Simulation summary

## cubic ceric oxide
HSE06+D3 results
volume: 12.8 Å³/atom
experimental value: volume 13.19 Å³/atom (295 K, diffraction)

## manganese(II) aluminate spinel
revTPSS results
elastic constant C33: 261 GPa
elastic constant C44: 87.8 GPa
elastic constant C66: 87.8 GPa
experimental value: C44 124.9 GPa (single crystal, Brillouin scattering)